Computed values

trigonal Sn2Sc2Te5 [P-3m1] | LDA | volume: 29.3 Å³/atom
rhombohedral Na4BaP2 [R-3m] | PBEsol | electron effective mass: 0.13 m_e
trigonal selenium [P3121], (0001)-plane biaxial strain: +3% | HLE16 | computed smallest direct gap: 1.606 eV [experiment: unstrained Se (P3221): smallest direct gap 1.95 eV (at an unstated temperature)]
tetragonal NaCa2AlS4 [I-42m] | PBEsol | static dielectric constant: 9.3
TiMnGa [I4mm] | PBEsol | lowest optical phonon at the zone centre (negative if imaginary): 200.1 cm⁻¹
MgGa2SeS2Te [P1] | SOGGA11-X | computed band gap: 4.57 eV
orthorhombic Al3P2As [Imm2], (100)-plane biaxial strain: +1.5% | GFN1-xTB (tight binding) | volume: 21.9 Å³/atom
tetragonal CsMg4P2As [P4/mmm] | SevenNet-0+D3(BJ) (machine-learned potential) | shear modulus (Hill average): 15.39 GPa | Young's modulus (Hill average): 37.35 GPa | elastic constant C11: 82.71 GPa | elastic constant C12: 17.94 GPa | elastic constant C13: 7.17 GPa | elastic constant C33: 18.07 GPa